Computed values

Q: What does DFT (LDA) give for a sheet of Sn2SeTe (+2.4% biaxial strain in its plane)?
A: The energy relative to the unstrained structure is 10.02 meV atom⁻¹ and the avg. in-plane σ$_{2D}$ (tension > 0) is 2.882 N/m.

Q: What does DFT-r2SCAN give for rutile MgF2 (space group P42/mnm) (+2% biaxial strain in the (110) plane)?
A: The energy relative to the unstrained structure is 6.749 meV atom⁻¹ and the ⟨σ$_∥$⟩ (tension positive) is 4.784 GPa.

Task: estimate the LDA (VWN) result for CrAu$_4$ (space group I4/m, tetragonal) (parallel spins).
Answer: mean density of states in a window of roughly ±0.4 eV centred on E$_F$ 0.645 states/eV per atom, spin polarization near the Fermi level 49.85 % and maximum atom-resolved spin moment 3.346 μB
As measured, CrAu4 (Au4X structure, I4/m) has an ordered moment of 3.2 μB (for Cr, literature magnetic measurement).

Task: estimate the SevenNet-0+D3(BJ) (machine-learned potential) result for KZnCoH$_6$ (space group P312, trigonal) (remark: doubtful).
Answer: bulk modulus B 41 GPa

Task: estimate the evGW0@r2SCAN result for Al$_4$PAsSb$_2$ (space group Cm, monoclinic).
Answer: theoretical E$_g$ 1.55 eV

Q: What does DFT (LDA) give for Co$_4$NiCu (space group P$\bar{6}$, hexagonal)?
A: The bulk modulus B is 252 GPa.

Task: estimate the r2SCAN+rVV10 result for PbMg$_4$S$_3$Se$_2$ (space group Imm2, orthorhombic) (remark: doubtful).
Answer: hole effective mass m$_h$* harmonically averaged over directions 2.088 m0

Task: estimate the DFT-PBEsol result for CaLaIrZn (space group Amm2, orthorhombic) (-0.75% uniaxial strain parallel to [001]).
Answer: V/N 23.6 Å³/atom

Task: estimate the r2SCAN+rVV10 result for Pb5SnS5Te (space group P3m1) (-0.5% biaxial strain in the (0001) plane).
Answer: lattice parameter along the a axis 4.114 Å, c-axis length 22.99 Å, ρ$_{calc}$ 7.107 g/cm³, average nearest-neighbor distance 2.863 Å, d$_{min}$(Sn–first shell) 3.004 Å and largest Sn–ligand distance in the first coordination shell 3.177 Å

Task: estimate the DFT-r2SCAN result for CrB-type YGe (space group Cmcm).
Answer: bulk modulus B 84 GPa

Q: What does PET-MAD-S 1.6 (machine-learned potential) give for Nb$_3$Al$_2$ (space group P4/mbm, tetragonal)?
A: The elastic stiffness coefficient c$_{44}$ is 120.9 GPa, the Poisson's ratio (Hill) is 0.240, the aggregate compressional wave velocity V$_P$ is 6.448 km/s, the isotropic aggregate V$_S$ is 3.773 km/s and the Debye temperature from elastic constants is 483.4 K.

Task: estimate the MACE-MPA-0+D3(BJ) (machine-learned potential) result for POCl$_3$ (space group Pmn2$_1$, orthorhombic) (remark: doubtful: it relaxed to a cell whose proportions differ from the given one's by over 8%).
Answer: ΔH$_f$ -1.27 eV atom⁻¹
As measured, POCl3 (phase not stated) has a formation enthalpy of -628.9 kJ/mol (298 K).

Q: What does BLYP give for Pt$_8$Cu (space group I4/mmm, tetragonal)?
A: The V/N is 16.3 Å³/atom.

Task: estimate the DFT-r2SCAN result for VNb (space group Pmm2, orthorhombic).
Answer: lowest zone-center optical phonon frequency (negative if imaginary) 98.10 cm-1

Task: estimate the PET-OMat-S (machine-learned potential) result for CoNiCu$_6$ (space group P4/mmm, tetragonal).
Answer: bulk modulus B 154 GPa

Task: estimate the OFR2 result for Hf$_2$VSi$_2$ (space group P4/mbm, tetragonal).
Answer: mean density of states in a window of roughly ±0.2 eV centred on E$_F$ 0.483 states/eV per atom

Task: estimate the DFT-PBEsol result for NaBe$_4$As$_3$ (space group P4/mmm, tetragonal).
Answer: ρ$_{calc}$ 3.663 g/cm³, average nearest-neighbor distance 2.389 Å, lattice parameter along the a axis 3.703 Å, c-axis length 9.384 Å and avg. NN distance at the Na site (20 neighbors) 3.532 Å

Q: What does DFT-HSE06 give for GdAgOSe (space group P4/nmm, tetragonal)?
A: The electron effective mass m* is 0.24 m0.

Task: estimate the DFT-PBEsol result for HfZr$_2$Li$_3$ (space group I4/mmm, tetragonal).
Answer: mean density of states in a window of roughly ±0.4 eV centred on E$_F$ 1.036 states/eV per atom

Task: estimate the DFT-PBEsol result for NbMoIr$_6$ (space group P$\bar{6}$m2, hexagonal) (+2.4% uniaxial strain parallel to [1$\bar{1}$00]).
Answer: V/N 14.6 Å³/atom

Q: What does DFT-PBEsol give for K2TaNbO6 (space group Cm)?
A: The static dielectric constant is 103.6.
When KTa0.50Nb0.50O3 (alloy) is measured, the static permittivity is 290 (at 12.5 GHz, 350 nm film on R-plane sapphire, resonant cavity).

Q: What does DFT (LDA) give for TiOF$_2$ (space group P4/mmm, tetragonal)?
A: The shear modulus (VRH average) is 75.71 GPa, the Young's modulus (Voigt–Reuss–Hill average) is 195.0 GPa, the elastic stiffness coefficient c$_{11}$ is 340.8 GPa, the elastic stiffness coefficient c$_{12}$ is 21.75 GPa and the elastic stiffness coefficient c$_{13}$ is 31.79 GPa.

Task: estimate the DFT-PBEsol result for V8CrW (space group C2/m).
Answer: Debye temperature from elastic constants 361.2 K

Task: estimate the DFT-PBEsol result for MgCdTe2 (space group Cm).
Answer: V/N 33.8 Å³/atom

Q: What does MGGAC give for Al2GaTe3 (space group C2/m)?
A: The theoretical E$_g$ is 2.20 eV.

Q: What does rev-vdW-DF2 give for rhombohedral graphite (C) (space group R-3m) (at 2 GPa)?
A: The V/N is 8.4 Å³/atom.
When C (R-3m) at ambient pressure is measured, the volume is 8.74 Å³/atom (diffraction).

Q: What does DFT-r2SCAN give for V$_3$Cr$_3$Ge$_2$ (space group Pmm2, orthorhombic) (under +1.5% shear between [010] and [001])?
A: The mean density of states in a window of roughly ±0.2 eV centred on E$_F$ is 0.458 states/eV per atom, the energy relative to the unstrained structure is 1.013 meV atom⁻¹ and the τ is 1.745 GPa.

Task: estimate the HSE06+D3(BJ) result for C4H8N10O8 (space group P-1) (at 6 GPa).
Answer: theoretical E$_g$ 3.56 eV

Q: What does DFT-PBEsol give for Sr2CdH6 (space group P-3m1)?
A: The ρ$_{calc}$ is 4.478 g/cm³, the average nearest-neighbor distance is 2.120 Å, the lattice parameter along the a axis is 5.454 Å, the c-axis length is 4.228 Å and the avg. NN distance at the Cd site (6 neighbors) is 1.999 Å.

Q: What does rev-vdW-DF2 give for ZnSn2O3 (space group P4mm)?
A: The V/N is 17.5 Å³/atom.

Task: estimate the SevenNet-0+D3(BJ) (machine-learned potential) result for C$_6$H$_{14}$Cl$_4$CoP$_2$ (space group P2$_1$/c, monoclinic).
Answer: lowest zone-center optical phonon frequency (negative if imaginary) 25.45 cm-1

Task: estimate the MACE-MPA-0 (machine-learned potential) result for CrCo$_2$Sn (space group Fm$\bar{3}$m, cubic).
Answer: shear modulus (VRH average) 55.70 GPa, Young's modulus (Voigt–Reuss–Hill average) 149.3 GPa, elastic stiffness coefficient c$_{11}$ 183.4 GPa, elastic stiffness coefficient c$_{12}$ 142.2 GPa, elastic stiffness coefficient c$_{44}$ 105.5 GPa and Poisson's ratio (Hill) 0.340